Calculated properties

Within r²SCAN-L, Mn3Ge (space group I4/mmm) is found to have a net magnetization of 0.24 μ_B/atom. Experimentally, Mn3Ge (I4/mmm) has a saturation moment per atom of 0.23 μB (D0_22, 298 K, composition Mn3.4Ge).

ordered MnGe0.5Sn0.5 (space group No. 123) (on the lattice of Mn2GeAl) was studied in PBEsol+SOC, where its net magnetization equals 0.36 μ_B/atom.

SnAlFe (space group No. 107) was studied in r²SCAN+SOC, where its net magnetization equals 0.33 μ_B/atom.

Fe15Pd (space group No. 221) was studied in r²SCAN, where its net magnetization equals 2.56 μ_B/atom.

Ni4Co (space group No. 71) was studied in r²SCAN, where its net magnetization equals 0.93 μ_B/atom.

BaMn2NP (space group Cmcm) (at 2.5 GPa) was studied in mBEEF (remark: not the ground state; doubtful: the result may owe much to the strain of another method's geometry), where its net magnetization equals 0.96 μ_B/atom.

Within GGA-PBEsol, PtNbMn4C2 (space group No. 71) is found to have a net magnetization of 0.17 μ_B/atom.

post-perovskite Fe2O3 (space group Cmcm) (-0.8% biaxial strain in the (001) plane) was studied in GGA-PBEsol, where its net magnetization equals 1.19 μ_B/atom. Experiment gives unstrained Fe2O3 (γ (maghemite)) a saturation moment per atom of 0.478 μB (0 K).

ZnNi6Mn (space group No. 187) (-1.2% uniaxial strain along [1-100]) was studied in OFR2, where its net magnetization equals 0.78 μ_B/atom.

Within HSE, RuFe3Al4 (space group P4/mmm) (remark: doubtful: it relaxed to a cell whose proportions differ from the given one's by over 8%) is found to have a net magnetization of 1.02 μ_B/atom.

GaCr3C2 (space group No. 194) was studied in HSEsol, where its net magnetization equals 1.08 μ_B/atom.

Within GGA-PBEsol, pyrochlore Os2Lu2O7 is found to have a net magnetization of 0.07 μ_B/atom.

Within BLYP, Ni5AgCo2 (space group No. 3) is found to have a net magnetization of 0.79 μ_B/atom.

Within PBEsol+SOC, CdCr2SnO6 (space group R3) is found to have a net magnetization of 0.60 μ_B/atom.

Ir2FeCr (space group No. 47) (+3% biaxial strain in the (001) plane, other dimensions held) was studied in HSE (remark: doubtful: the run may have ended in a false, metastable or unconverged electronic or spin state), where its net magnetization equals 0.97 μ_B/atom.

AlCoRuV (space group No. 99) (on the lattice of VRuCoGa) was studied in HSE, where its net magnetization equals 0.29 μ_B/atom.

Within r²SCAN, ZnCo3Y4 (space group No. 25) (-0.5% biaxial strain in the (010) plane) (remark: doubtful: it relaxed to a cell whose proportions differ from the given one's by over 8%) is found to have a net magnetization of 0.22 μ_B/atom.

Pd7Fe2 (space group No. 189) (on the lattice of Fe2Ni7) was studied in r²SCAN, where its net magnetization equals 0.92 μ_B/atom.

Mn3GaVSe8 (space group R3m) (+1% biaxial strain in the (0001) plane) was studied in GGA-PBEsol (remark: doubtful), where its net magnetization equals 0.49 μ_B/atom.

Within r²SCAN, Co6BaAs2 (space group No. 123) (+1.6% biaxial strain in the (001) plane) is found to have a net magnetization of 1.11 μ_B/atom.

CoW2Ta (space group No. 225) was studied in HSE (remark: not the ground state), where its net magnetization equals 0.48 μ_B/atom.

Within TASK, CrK2Cl2Br2 (space group No. 139) is found to have a net magnetization of 0.57 μ_B/atom.

VCu2Te3 (space group No. 11) was studied in DFT-LDA, where its net magnetization equals 0.20 μ_B/atom.

Within r²SCAN, GaFeMnV (space group No. 216) (+2.4% uniaxial strain along [111]) (remark: doubtful) is found to have a net magnetization of 1.09 μ_B/atom. Experimentally, unstrained GaFeMnV (alloy, disordered L2_1-type Heusler, Fe/Mn mixed 50:50, Fm-3m) has a saturation moment per atom of 0.23 μB (5 K, isothermal magnetization).